1. M'-YTaO₄ in P2/c, +1.6% uniaxial strain along [100]: GGA-PBE a-axis lattice constant 5.230 Å, b 5.504 Å, c 5.317 Å, density 7.295 g/cm^3, mean nearest-neighbor separation 1.996 Å, distance from oxygen to the closest atom in its first coordination shell 1.890 Å; vs lab value: YTaO4 (M' monoclinic, P2/c): a = 5.295, b = 5.46, c = 5.108 Å (300 K, P2/a setting, powder XRD, on the paper's own axes), density 7.55 g/cm³ (lightly doped phosphor)
2. PtCuSn₂ in P-3m1, -1% biaxial strain in the (0001) plane: DFT-LDA a-axis lattice constant 4.027 Å, c 5.240 Å, density 11.20 g/cm^3, mean nearest-neighbor separation 2.636 Å, distance from tin to the closest atom in its first coordination shell 2.653 Å, distance from Sn to its farthest first-shell neighbor 2.684 Å
3. Pt₅Ni₃ in Cmm2: GGA-PBE a-axis lattice constant 5.451 Å, b 7.620 Å, c 5.426 Å, density 16.97 g/cm^3, mean nearest-neighbor separation 2.627 Å, distance from nickel to the closest atom in its first coordination shell 2.581 Å
4. ordered Ga₀.₂₅Al₀.₇₅As in Amm2: GGA-PBEsol a-axis lattice constant 4.018 Å, b 8.030 Å, c 11.34 Å, density 4.087 g/cm^3, mean nearest-neighbor separation 2.457 Å, distance from arsenic to the closest atom in its first coordination shell 2.455 Å
5. KScSn₂O₆ in Pmm2, +0.75% biaxial strain in the (010) plane: GGA-PBE a-axis lattice constant 3.476 Å, b 7.786 Å, c 5.251 Å, density 4.878 g/cm^3, mean nearest-neighbor separation 2.102 Å, distance from tin to the closest atom in its first coordination shell 1.992 Å
6. TiNb₇N₈ in Pmmm: GGA-PBEsol a-axis lattice constant 3.081 Å, b 6.179 Å, c 8.701 Å, density 8.123 g/cm^3, mean nearest-neighbor separation 2.158 Å
7. ordered W₀.₅Mo₀.₅ in Cmme, at 6 GPa: GGA-PBEsol a-axis lattice constant 3.122 Å, b 4.419 Å, c 8.844 Å, density 15.23 g/cm^3, mean nearest-neighbor separation 2.699 Å, distance from tungsten to the closest atom in its first coordination shell 2.705 Å
8. HfTiMoN3 in P3m1: GGA-PBEsol a-axis lattice constant 3.064 Å, c 7.518 Å, density 9.901 g/cm^3, mean nearest-neighbor separation 2.152 Å
9. CV2 in P-3m1, +1.5% biaxial strain in the (0001) plane: GGA-PBEsol a-axis lattice constant 2.902 Å, c 4.448 Å, density 5.828 g/cm^3, mean nearest-neighbor separation 2.017 Å, distance from carbon to the closest atom in its first coordination shell 2.017 Å, distance from C to its farthest first-shell neighbor 2.017 Å; vs lab value: unstrained CV2 (Mo2C type, P-3m1): density 5.75 g/cm³ (x-ray); unstrained CV2 (Mo2C type, pseudohexagonal, P-3m1): a = 2.906, c = 4.597 Å
10. Hg3Zn3S5Se in P3m1, +2% biaxial strain in the (0001) plane: GGA-PBEsol a-axis lattice constant 4.046 Å, c 19.68 Å, density 6.173 g/cm^3, mean nearest-neighbor separation 2.419 Å, distance from selenium to the closest atom in its first coordination shell 2.444 Å, distance from Se to its farthest first-shell neighbor 2.613 Å
11. Sr₃B₂Cr₃O₁₂ in P-62m: PBE+U a-axis lattice constant 8.669 Å, c 3.714 Å
12. TaNbO₅ in I4mm: GGA-PBE a-axis lattice constant 5.280 Å, c 9.637 Å, density 4.374 g/cm^3, mean nearest-neighbor separation 1.916 Å, distance from oxygen to the closest atom in its first coordination shell 1.894 Å, distance from O to its farthest first-shell neighbor 1.941 Å
13. K₂NaAs in P6₃/mmc: GGA-PBEsol a-axis lattice constant 5.307 Å, c 10.43 Å, density 2.300 g/cm^3, mean nearest-neighbor separation 3.251 Å
14. TaWSe₂Te₂ in P3m1: rev-vdW-DF2 a-axis lattice constant 3.488 Å, c 13.54 Å, density 9.057 g/cm^3, mean nearest-neighbor separation 2.644 Å, distance from tungsten to the closest atom in its first coordination shell 2.574 Å, distance from W to its farthest first-shell neighbor 2.739 Å
15. KNaTa₂S₆ in P4/mmm, at 4 GPa: GGA-PBEsol a-axis lattice constant 4.731 Å, c 9.458 Å, density 4.835 g/cm^3, mean nearest-neighbor separation 2.558 Å, distance from tantalum to the closest atom in its first coordination shell 2.357 Å, distance from Ta to its farthest first-shell neighbor 2.372 Å
16. SrAl₂ZrO₆ in P4/mmm, at 9 GPa: GGA-PBEsol a-axis lattice constant 3.632 Å, c 7.276 Å, density 5.689 g/cm^3, mean nearest-neighbor separation 1.955 Å, distance from aluminum to the closest atom in its first coordination shell 1.805 Å, distance from Al to its farthest first-shell neighbor 1.833 Å
17. InPbTe in R-3m, at 1.5 GPa: rev-vdW-DF2 a-axis lattice constant 4.455 Å, c 38.03 Å, density 6.854 g/cm^3, mean nearest-neighbor separation 2.885 Å, distance from tellurium to the closest atom in its first coordination shell 2.893 Å, distance from Te to its farthest first-shell neighbor 2.893 Å
18. Mn₃GaN in P4/mmm, -1.5% biaxial strain in the (001) plane: GGA-PBEsol (remark: not the ground state) a-axis lattice constant 3.689 Å, c 3.758 Å, density 8.071 g/cm^3, mean nearest-neighbor separation 2.004 Å, distance from gallium to the closest atom in its first coordination shell 2.609 Å, distance from Ga to its farthest first-shell neighbor 2.633 Å
19. Na4FeO3 in Cc, +1% uniaxial strain along [001]: r2SCAN meta-GGA a-axis lattice constant 10.84 Å, b 5.740 Å, c 8.273 Å, density 2.770 g/cm^3, mean nearest-neighbor separation 2.076 Å, distance from iron to the closest atom in its first coordination shell 1.859 Å; vs lab value: Na4FeO3 (Cc): a = 10.967, b = 5.82, c = 8.224 Å (diffraction, on the paper's own axes); unstrained Na4FeO3 (Cc): density 2.75 g/cm³ (single crystal)
20. TlPbCl₂Br in Pmma, at 3 GPa: GGA-PBEsol a-axis lattice constant 14.22 Å, b 3.823 Å, c 5.677 Å, density 6.051 g/cm^3, mean nearest-neighbor separation 2.875 Å, distance from chlorine to the closest atom in its first coordination shell 2.808 Å
21. Y₂BiO₂ in I4/mmm: GGA-PBEsol a-axis lattice constant 3.837 Å, c 13.35 Å, density 7.078 g/cm^3, mean nearest-neighbor separation 2.471 Å, distance from yttrium to the closest atom in its first coordination shell 2.209 Å, distance from Y to its farthest first-shell neighbor 2.209 Å; vs lab value: a = 3.873, c = 13.264 Å (ThCr2Si2 type, polycrystal, nominal O content x = 1.6, excess interstitial O, powder XRD Rietveld)
22. La₂PdNiAl₆ in P4mm: GGA-PBE a-axis lattice constant 4.341 Å, c 10.60 Å
23. GeSi11 in Cm, +3.6% biaxial strain in the (001) plane: GGA-PBE a-axis lattice constant 13.35 Å, b 4.029 Å, c 10.82 Å, density 2.418 g/cm^3, mean nearest-neighbor separation 2.397 Å, distance from germanium to the closest atom in its first coordination shell 2.443 Å
24. In2GaAlO6 in P-6m2, +1.5% uniaxial strain along [0001]: GGA-PBEsol a-axis lattice constant 3.279 Å, c 12.16 Å, density 6.193 g/cm^3, mean nearest-neighbor separation 1.973 Å, distance from aluminum to the closest atom in its first coordination shell 1.893 Å, distance from Al to its farthest first-shell neighbor 1.894 Å
25. Sr2SmFeO5 in Cmc21: PBE+U a-axis lattice constant 7.780 Å, b 13.10 Å, c 5.879 Å
26. Hf₄W in P-3m1, at 0.5 GPa: DFT-LDA a-axis lattice constant 3.092 Å, c 23.89 Å, density 15.08 g/cm^3, mean nearest-neighbor separation 2.930 Å, average distance from the W site to its 12 nearest neighbors 2.916 Å
27. W₂MoSi₆ in C222, -0.75% uniaxial strain along [100]: GGA-PBEsol a-axis lattice constant 4.545 Å, b 7.947 Å, c 6.612 Å, density 8.791 g/cm^3, mean nearest-neighbor separation 2.558 Å, distance from molybdenum to the closest atom in its first coordination shell 2.565 Å
28. CuIn₂Sn₂ in C2/c, -4.5% uniaxial strain along [010]: GGA-PBEsol a-axis lattice constant 6.362 Å, b 11.27 Å, c 6.297 Å, density 7.819 g/cm^3, mean nearest-neighbor separation 2.704 Å, distance from tin to the closest atom in its first coordination shell 2.676 Å
29. ordered ZnS₀.₄Se₀.₆ in I-4m2: GGA-PBE a-axis lattice constant 3.976 Å, c 28.08 Å, density 4.699 g/cm^3, mean nearest-neighbor separation 2.417 Å, distance from sulfur to the closest atom in its first coordination shell 2.383 Å, distance from S to its farthest first-shell neighbor 2.384 Å
30. CaCo₂As₂ in I4/mmm: r2SCAN meta-GGA a-axis lattice constant 4.009 Å, c 10.10 Å, density 6.296 g/cm^3, mean nearest-neighbor separation 2.478 Å; vs lab value: c = 10.273 Å (ThCr2Si2-type collapsed tetragonal, x-ray diffraction)
31. CsLuS2 in P63/mmc, -3% biaxial strain in the (0001) plane: GGA-PBEsol a-axis lattice constant 3.834 Å, c 16.04 Å, density 6.048 g/cm^3, mean nearest-neighbor separation 2.837 Å, distance from cesium to the closest atom in its first coordination shell 3.363 Å, distance from Cs to its farthest first-shell neighbor 3.363 Å; vs lab value: unstrained CsLuS2 (P63/mmc): a = 3.98 Å
32. Ge₂As₂Te₅ in P-3m1: rVV10 a-axis lattice constant 4.224 Å, c 16.92 Å, density 5.924 g/cm^3, mean nearest-neighbor separation 2.960 Å, distance from arsenic to the closest atom in its first coordination shell 2.892 Å, distance from As to its farthest first-shell neighbor 3.091 Å; vs lab value: a = 4.084, c = 17.01 Å (trigonal), density 6.3 g/cm³ (trigonal, X-ray density)